## γ''-NbNi3 [I4/mmm], -0.5% uniaxial strain along [110]
r²SCAN results
mean transverse strain: 0.152 %

## MgSeO4 (magnesium selenate) [Cmcm, #63], in the unit cell of MgMoO4
HSE06+BSE results
binding energy of the lowest direct exciton: 1.801 eV
refractive index at 589 nm with excitons: 1.733

## MgTe (magnesium telluride) [F-43m, #216]
mBJ results
calculated smallest direct gap: 3.481 eV
experiment: band gap 3.4 eV (zincblende, direct, low temperature)

## O2YZr [P4/mmm, #123]
vdW-DF-cx results
energy of formation: -2.82 eV/atom

## CdSe (cadmium selenide) [Fm-3m, #225], +1.2% (110) biaxial strain
AM05 results
volume: 22.8 Å³/atom
experiment: unstrained CdSe (P63mc): volume 28.05 Å³/atom (diffraction)

## Cd3Mg2Te5 [I-4m2, #119]
r2SCAN+D3(BJ) results
calculated band gap: 1.88 eV
experiment: Cd0.6Mg0.4Te (alloy, F-43m): band gap 2.35 eV (film, 5 K)

## Ga4AlBN6 [R3], -1% uniaxial strain along [0001]
GGA-PBEsol results
lowest optical phonon at the zone centre (negative if imaginary): 160.5 cm⁻¹
mean electronic relative permittivity: 5.566
long-wavelength refractive index (mean over directions): 2.359
birefringence (extraordinary less ordinary index): 0.052

## InZnZr2 [P4/mmm, #123]
GGA-PBEsol results
remark: doubtful
resistivity times mean free path, ρλ (along c): 30.51 10⁻¹⁶ Ω m²

## Cl4ORh4S3 [P3m1, #156]
rVV10 results
remark: doubtful
mean electron mass: 1.25 m_e

## Ge2SSe2Te [P3m1, #156]
r²SCAN results
remark: doubtful: it includes the strain energy of another functional's geometry
energy of formation: -0.08 eV/atom

## Ga3P2Sb [I-4m2, #119], under 3 GPa
HSE results
calculated smallest direct gap: 1.349 eV
experiment: Ga3P2Sb (alloy, F-43m): band gap 1.65 eV (film)

## Pt2Si2TiZr [P-4m2, #115]
PET-OMAD-S (machine-learned potential) results
shear modulus (Hill average): 65.37 GPa
Young's modulus (Hill average): 173.8 GPa
elastic constant C11: 268.1 GPa
elastic constant C12: 106.9 GPa
elastic constant C13: 135.2 GPa
elastic constant C33: 236.9 GPa